Computed values

Rb2AgCrI6 (space group P-3m1) by r2SCAN => maximum spin magnetic moment on a single atom 3.222 μ_B
MnMoS4Cl (space group P4/nmm) by HSE06 => maximum spin magnetic moment on a single atom 3.950 μ_B
C14H24N2NiO15P4 (space group C2/c) by optB86b-vdW+U => maximum spin magnetic moment on a single atom 1.794 μ_B
rhombohedral CrCl3 by HSEsol => maximum spin magnetic moment on a single atom 2.965 μ_B [lab value: ordered moment 2.86 μB (for Cr, at 5.5 K, by neutron diffraction, on a single crystal)]